Computed values

Task: estimate the r2SCAN+rVV10 result for YAlSe3 (R3m).
Answer: average volume per atom 26.4 Å³/atom

Q: What does r2SCAN+rVV10 give for rhombohedral InBi2Te4 (R-3m, No. 166)?
A: The average volume per atom is 33.3 Å³/atom.

Task: estimate the r²SCAN result for cubic HfCa6S8 (Fm-3m, No. 225).
Answer: average volume per atom 24.1 Å³/atom

As measured, Be2C (Fm-3m) has a volume of 6.77 Å³/atom (diffraction).
Q: What does r²SCAN give for antifluorite Be2C?
A: The average volume per atom is 6.7 Å³/atom.